Computed values

compound & symmetry & system & method & remark & result & experiment \\
\hline
CdPbS2 & P4/mmm & - & PBE & - & V/N 24.1 Å³/atom & - \\
FeMnPd$_{3}$Pt$_{3}$ & P2/m & - & revTPSS & - & total magnetic moment per atom 1.10 μB/atom & - \\
Heusler Co$_{2}$GeMn & - & - & PBEsol & - & electronic DOS in a window of about ±0.2 eV centered on the Fermi energy 0.321 states/eV per atom; mean Fermi velocity ⟨v$_{F}$⟩ 5.013 10⁵ m/s; spin polarization ratio near the Fermi energy 97.59 %; largest local magnetic moment (spin contribution) 2.906 Bohr magnetons & ordered moment = 3.25 μB (for Mn, XMCD) \\
F$_{3}$O$_{4}$PSn$_{3}$ & R3 & +1.6% uniaxial strain along [1-100] & MACE-MPA-0 (machine-learned potential) & - & V/N 18.8 Å³/atom & unstrained F3O4PSn3 (R3): volume = 17.34 Å³/atom (diffraction) \\
CuI$_{4}$In & P-3m1 & -2.4% biaxial strain in the (0001) plane & PBE+D3(BJ) & doubtful & electronic DOS in a window of about ±0.4 eV centered on the Fermi energy 0.742 states/eV per atom & - \\
S$_{5}$SnW & I4mm & - & PBEsol & - & V/N 29.6 Å³/atom & - \\
CsCl-type MgSc & - & -1% uniaxial strain along [110] & r²SCAN+rVV10 & - & electronic DOS in a window of about ±0.2 eV centered on the Fermi energy 1.066 states/eV per atom; mean Fermi velocity ⟨v$_{F}$⟩ 3.563 10⁵ m/s; strain energy 0.533 meV atom⁻¹; axial stress under uniaxial loading (tensile positive) -0.747 GPa & - \\
spinel CrCuS$_{4}$Ti & Imma & -0.5% biaxial strain in the (100) plane & LDA & - & calculated E$_{g}$ 0.00 eV & - \\
Nb2SeS & P-6m2 & - & PBEsol & - & ρ 7.621 g/cm3; mean nearest-neighbour (NN) spacing 2.523 Å; unit cell dimension a 3.311 Å; c-axis lattice parameter 6.811 Å; average Nb-site bond length (6 nearest neighbors) 2.562 Å & - \\
WC-type TaC & P-6m2 & - & PBE & - & V/N 11.6 Å³/atom & TaC (Fm-3m): volume = 11.04 Å³/atom (diffraction) \\
AgSe & Fm-3m & - & PBEsol & - & electronic DOS in a window of about ±0.4 eV centered on the Fermi energy 0.474 states/eV per atom & - \\
RhW & P-6m2 & - & LDA & - & Debye temperature derived from elastic moduli 372.9 K & - \\
β-Sb2Te3 & C2/m & - & PET-OMat-S+D3(BJ) (machine-learned potential) & - & E$_{form}$ -0.08 eV/atom & Sb2Te3 (rhombohedral, R-3m): formation enthalpy = -56.5 kJ/mol (298 K) \\
ordered Sn$_{0.75}$Ge$_{0.25}$Te$_{0.75}$Se$_{0.25}$ & R3m & -3% biaxial strain in the (0001) plane & PBEsol & - & V/N 28.8 Å³/atom & - \\
Li$_{2}$MgS$_{4}$Si & Pmn2$_{1}$ & - & PET-OMat-S (machine-learned potential) & - & min. optical phonon freq. at Γ (imag. as negative) 81.76 cm^-1 & - \\
NbO$_{4}$Zr & R-3m & - & PBE & - & electronic DOS in a window of about ±0.2 eV centered on the Fermi energy 0.952 states/eV per atom & - \\
Cd$_{3}$HgMg$_{2}$Te$_{6}$ & Cm & +1% biaxial strain in the (100) plane & PBE & - & unit cell dimension a 20.00 Å; cell length b 4.719 Å; c-axis lattice parameter 9.414 Å; ρ 5.200 g/cm3; mean nearest-neighbour (NN) spacing 2.846 Å; min. Te–1NN distance 2.826 Å & - \\
BiGe$_{2}$SbTe$_{5}$ & P1 & P1 order with 56% unlike pairs & MACE-MPA-0 (machine-learned potential) & - & E$_{form}$ -0.13 eV/atom & - \\
ordered In$_{0.5}$Al$_{0.5}$P$_{0.5}$Sb$_{0.5}$ & R3m & +1.5% biaxial strain in the (0001) plane & SevenNet-0 (machine-learned potential) & - & strain energy 2.549 meV atom⁻¹; average in-plane normal stress (+ tensile, − compressive) 0.997 GPa & - \\
hexagonal α-Al$_{2}$S$_{3}$ & - & +2% biaxial strain in the (0001) plane, other dimensions held & PBE & - & mean nearest-neighbour (NN) spacing 2.275 Å; min. S–1NN distance 2.251 Å; distance from S to its farthest first-shell neighbor 2.491 Å & - \\
ordered W$_{0.5}$Mo$_{0.5}$Se$_{2}$ & P-3m1 & - & PBEsol & - & hole effective mass m$_{h}$* harmonically averaged over directions 1.020 m₀ & - \\
Ga$_{2}$N$_{5}$Sc$_{2}$Y & R-3m & - & MACE-MPA-0 (machine-learned potential) & - & C44 77.03 GPa; isotropic Poisson ratio (VRH) 0.303; longitudinal wave velocity of the polycrystalline aggregate 7.170 km s⁻¹; transverse sound velocity v$_{t}$ of the polycrystalline aggregate 3.810 km s⁻¹; Debye temperature derived from elastic moduli 564.1 K & - \\
CeCsO$_{2}$ & P4/mmm & -1% uniaxial strain along [001] & PBE & - & mean Fermi velocity ⟨v$_{F}$⟩ 0.919 10⁵ m/s; largest local magnetic moment (spin contribution) 0.471 Bohr magnetons; strain energy 0.366 meV atom⁻¹; axial stress under uniaxial loading (tensile positive) -0.305 GPa & - \\
Pb$_{2}$S$_{2}$SeSn & Imm2 & -2% uniaxial strain along [100] & LDA & - & calculated E$_{g}$ 0.00 eV & - \\